First-principles data

Calculations on MgZnO2 in R-3m (-1% uniaxial strain along [0001]) with HSEsol yield a theoretical minimum vertical band gap of 4.069 eV. As measured, MgZnO2 (alloy, P63mc) has a band gap of 4.5 eV (film).